Computed values

| formula | space group | method | volume [A^3/atom] | expt. |
|---|---|---|---|---|
| beta-Na3PS4 | - | r2SCAN+rVV10 | 20.7 | Na3PS4 (P-421c): volume = 21.44 Å³/atom (300 K, diffraction) |
| In2Ir2O7 | Fd-3m, cubic | r2SCAN | 11.4 | - |